Computed values

Calculations on rhombohedral Bi2Se3 (R-3m) with r²SCAN yield an electronic permittivity of 15.80. Experiment gives it an electronic permittivity of 29 (single crystal, in the basal plane, infrared optics).

With r²SCAN, we obtain for cesium aluminum selenide (CsAlSe2) (C2/c, no. 15) a net moment of 0.00 μB/atom.

With r²SCAN, we obtain for KI3O8 (P-421m) a volume of 18.2 Å³/atom.

With r²SCAN, we obtain for NaMgN (Pnma) a density of 2.78 g/cm³, an energy above competing phases of 143 meV/atom and a cohesive energy of 2.93 eV/atom.

Calculations on cesium lithium bismuth bromide (Cs2LiBiBr6) (P-3m1, no. 164) with r²SCAN+rVV10 yield a net moment of 0.00 μB/atom.

Calculations on Mn2SeS (P-6m2, no. 187) with r²SCAN yield an energy of formation of -1.00 eV/atom.

With r²SCAN+rVV10, from the optical spectrum, we obtain for strontium gold telluride (Sr5Au4Te3) (P-3m1, no. 164) a plasma energy of the free electrons of 2.75 eV.

Calculations on RbPt2Se3 (R-3m) with r²SCAN+rVV10 yield an energy of formation of -0.73 eV/atom.

With r²SCAN, from the optical spectrum, we obtain for ZrNbP (Pnma) a plasma energy of the free electrons of 3.28 eV.

Calculations on LaFeO4 (I41/amd) with r²SCAN+U, averaged at 300 K yield a mean hole mass of 1.32 mₑ.

With PBEsol, we obtain for yttrium ruthenium silicide (YRuSi) (Pnma, no. 62) a net moment of 0.00 μB/atom.

Calculations on potassium barium magnesium silicide (K3BaMgSi) (P4/nmm, no. 129) (wavelength: 633, thickness: 10) with PBEsol yield a mean absorption of a small sphere in water from 700 to 1350 nm of 21.8 μm² per μm³ and a mean ε2 of the transitions between bands from 800 to 2500 nm of 7.4.